Computed values

According to r²SCAN, the Co_Fe defect in C4FeK2O4 (space group No. 70) (1 in 4) has a substitutional energy of 1.9 eV.

At the GGA-PBEsol level, the Al_In defect in intermetallic U2Ni2In (space group No. 127) (1 in 6) shows a substitutional energy of -0.3 eV.

At the GGA-PBEsol level, the Fe_Ga defect in GaNTi2 MAX phase (1 in 8) (remark: doubtful) shows a net spin magnetic moment per cell of 1.354 μB.

At the GGA-PBEsol level, a (010) thin film of nickel silicide Ni5Si (about 11 Å thick, with Pt for the outermost Ni) shows a density of states N(E) averaged over approximately EF ± 0.2 eV of 1.130 states/eV per atom, a spin polarization ratio near the Fermi energy of -21.37 % and a maximum local spin moment of 0.197 μB.

At the r²SCAN level, the neutral V_Ge defect (11-fold site) in titanium iron germanide Ti2Fe3Ge2 (space group No. 160) (28-atom cell) (remark: doubtful) shows a density of states N(E) averaged over approximately EF ± 0.4 eV of 0.683 states/eV per atom, a spin polarization ratio near the Fermi energy of -26.30 %, a net spin magnetic moment per cell of 8.379 μB and a maximum local spin moment of 2.324 μB.

According to r²SCAN, the Au_Ag defect (site 2 of 2) in intermetallic MgAg6Bi (space group No. 187) (1 in 18) has a density of states N(E) averaged over approximately EF ± 0.4 eV of 0.321 states/eV per atom.

According to r²SCAN, CaMnF6 (space group R-3) has a lattice parameter a of 5.193 Å and a cell parameter along the c axis of 14.21 Å. When it is measured, a = 5.21, c = 14.13 Å (LiSbF6 type).

At the r²SCAN+D4 level, AlAs3In4Sb2(010) surface (space group No. 8) (8.7 Å film) shows an electron affinity (EA) of 3.8 eV.

According to r²SCAN+D3(BJ), the S_As defect (site 2 of 2) in As2Ga6P3Sb (space group No. 8) (1 in 6) (remark: doubtful) has a substitutional energy of 0.2 eV.

At the PBEsol+DMFT level, the (10-10) surface of manganese palladium sulfide MnPdS2 (space group No. 166) (4.5 Å film) shows a highest long-lived on-site d-electron moment in the paramagnetic (PM) phase of 3.087 μB and a largest instantaneous d-shell moment m_inst of 3.337 μB.

At the DFT-LDA level, the (11-20) surface of potassium silver fluoride KAgF6 (space group No. 166) (3.8 Å film) shows a valence band maximum below the vacuum level of 9.4 eV.

According to GGA-PBEsol, Cl2HgO2PbSn (space group No. 8) has a static relative permittivity of 27.

According to HSE, the neutral Al_i defect in lanthanum rhodium aluminum germanide La2Rh4AlGe3 (space group No. 115) (30-atom cell, from the pure elements) (remark: doubtful: it includes the strain energy of another functional's geometry) has a formation enthalpy of 1.4 eV.

At the GGA-PBEsol level, the (111) surface of francium palladium bromide Fr2PdBr6 (space group No. 225) (18.6 Å film) shows an electron affinity (EA) of 5.2 eV.

At the GGA-PBEsol level, intermetallic PdAu2Sn2 (space group No. 15) shows a density of states N(E) averaged over approximately EF ± 0.4 eV of 0.347 states/eV per atom.

At the optB88-vdW+U level, KCrS2 (space group R3m) shows a maximum local spin moment of 3.146 μB. When KCrS2 (R-3m) is measured, the ordered moment is 3.04 μB (powder, for Cr, neutron diffraction).

According to r²SCAN, Br substituting for Te (next to 3 In, 2 Pb and 1 Th) in ThIn2PbTe4 (space group P2/m) (1 in 16) has a substitutional energy of -0.3 eV.

At the PET-MAD-S 1.6 (machine-learned potential) level, intermetallic RhSn4(001) surface (space group No. 142) (11.6 Å film) shows a γ_surf of 0.6 J/m².

At the DFT-LDA level, intermetallic CuGaAl(101) surface (space group No. 129) (9.9 Å film) shows a work function of 4.4 eV.

At the GGA-PBEsol level, the (100) surface of strontium indium oxide Sr2In2O5 (space group No. 12) (14.4 Å film) shows a γ_surf of 0.6 J/m².

According to rev-vdW-DF2, intermetallic Mg4YPt5(110) surface (space group No. 123) (9.4 Å film) (remark: doubtful: it includes the strain energy of another functional's geometry) has a γ_surf of 1.2 J/m².

According to HSEsol, intermetallic MgScCu2(110) surface (space group No. 225) (6.7 Å film) has a calculated VBM–CBM gap of 0.0 eV.

According to DFT-LDA, a 2D form of 2H-vanadium disulfide (3 layers) (remark: doubtful) has a work function of 6.2 eV.

At the GGA-PBEsol level, Al substituting for Co in Ta2Co (space group I4/mcm) (1 in 8) (remark: doubtful: the average over energy may be far from the value at the Fermi level itself, and can even change the other way) shows a density of states N(E) averaged over approximately EF ± 0.4 eV of 0.953 states/eV per atom.